Calculations on InGaSbBi in R3m with PET-OMat-S (machine-learned potential) yield a volume of 35.2 Å³/atom.

Calculations on AuSb<sub>4</sub> in C2/c with GGA-PBEsol yield a density of states within about 0.2 eV of the Fermi level of 0.449 states/eV per atom.

With GGA-PBE, we obtain for Cr<sub>2</sub>WMoN<sub>4</sub> in P3m1 (+2.4% (0001) biaxial strain) a lattice constant a of 2.847 Å, a lattice constant c of 21.63 Å, a density of 9.619 g/cm³, a mean distance to the nearest neighbour of 2.107 Å, a shortest distance from N to its first shell of neighbours of 2.059 Å and a longest distance from N to its first shell of neighbours of 2.218 Å.

Calculations on GeSi<sub>3</sub> in P3m1 (+2.4% biaxial (0001) strain at constant perpendicular cell length) with GGA-PBEsol yield an energy relative to the unstrained cell of 15.90 meV/atom and a mean in-plane stress, positive in tension of 4.876 GPa.

With revPBE+D3(BJ), we obtain for KBa4Sb3O in I4/mcm (remark: doubtful: it includes the strain energy of another functional's geometry) a formation energy of -1.34 eV/atom.

With GGA-PBEsol, we obtain for GaLuO<sub>3</sub> in R3c (remark: doubtful) a hole mass (harmonic mean over directions) of 4.717 m_e.

Calculations on BaHfSi3O9 in P-6c2 (+1.6% biaxial strain in the (0001) plane) with BLYP yield a computed smallest direct gap of 4.836 eV.

Experimentally, Co2SiO4 (Pnma) has a volume of 10.51 Å³/atom (2 K, diffraction). With GGA-PBE, we obtain for γ-cobalt orthosilicate (ferromagnetic) a volume of 9.7 Å³/atom.

Calculations on WMoTe4 in P21/m (+3.6% uniaxial strain along [100]) with PBE+D3(BJ) yield a lattice constant a of 6.524 Å, a lattice constant b of 3.432 Å, a lattice constant c of 13.22 Å, a density of 8.905 g/cm³, a mean distance to the nearest neighbour of 2.729 Å and a shortest distance from Te to its first shell of neighbours of 2.691 Å.

With PBE+U, we obtain for La2MnHfO6 in P4/mmm (at 1.5 GPa) a computed band gap of 0.00 eV.

In the lab, Ag (Fm-3m) shows a volume of 17.06 Å³/atom (diffraction). With PET-OMat-S (machine-learned potential), we obtain for Ag in Fm-3m a volume of 17.9 Å³/atom.

With rSCAN, we obtain for a two-dimensional crystal of FeGaO<sub>2</sub>Cl<sub>2</sub> (remark: doubtful) an ionization energy of 7.40 eV.